Computed values

Compound	Space group	Case	Method	Result	experiment
GaPSe2S2(1 0 0) surface	P2_1/c, #14	-	DFT-r2SCAN	surface energy 0.04 J/m2	-
Y6LiS8	Fm-3m, #225	-	DFT-r2SCAN	bulk elastic modulus 87 GPa	-
Pd5Mn3(2 2 1) surface	Cmmm, #65	-	DFT-r2SCAN	surface energy 1.56 J/m2	-
PbRhMn2	I-4m2, #119	-	DFT-r2SCAN	G 44 GPa; Young's modulus (Y) 117 GPa	-
SnTi5Sb2(0 0 1) surface	I4/mcm, #140	-	DFT-r2SCAN	workfunction 3.77 eV	-
cubic perovskite CaCsCl3	-	-	DFT-HSE06	calculated min. direct gap 7.06 eV	-
NiOsO4	Cmmm	u: 10.4, j: 0.3, double counting: following, bands: pbesol, kelvin: 600	PBEsol+DMFT at 600 K with U = 10.4 eV and J = 0.3 eV, paramagnetic	DMFT gap in the paramagnetic phase 0.0 eV; DMFT mass enhancement 2.69; Sommerfeld parameter γ per f.u. in dynamical mean-field theory (DMFT) 24.9 mJ/(mol K²); largest persistent on-site moment along one axis in the paramagnetic DMFT solution 0.82 μB; largest single-axis instantaneous local moment from dynamical mean-field theory 1.39 μB	-
Y2IrO6	P21/c	(11-3) surface	DFT-r2SCAN	surface energy 1.01 J/m2	-
SnK2As2S6	P-3, #147	-	r2SCAN+rVV10	mean atomic volume 25.2 Å^3/atom	volume 25.59 Å³/atom (293 K, diffraction)
CaSr3O4	Pm-3m, #221	-	DFT-HSE06	calculated min. direct gap 4.86 eV	-
Ge3Te4	R-3m, #166	-	the RPA on the volume (on r2SCAN's orbitals)	equilibrium volume V_0 within the random phase approximation (RPA) 26.89 Å^3/atom	-
GaTi3O	Cmcm, #63	-	DFT-r2SCAN	mean atomic volume 13.4 Å^3/atom	-
KGe	P-43n	-	DFT-r2SCAN	heat of formation -0.29 eV/atom	-
V2Cr2C3	Cmcm	(130) surface	DFT-r2SCAN	surface energy 1.92 J/m2	-
Ta3NiS6	P6_322, #182	-	DFT-r2SCAN	net magnetic moment μ 0.00 μ_B/atom	-
Heusler SnPd2Sc	Fm-3m, #225	-	derived from VASP (r2SCAN) and from the RPA on formation and cohesion (on r2SCAN's orbitals)	shift in formation energy E_f on going from DFT to RPA -0.063 eV/atom	-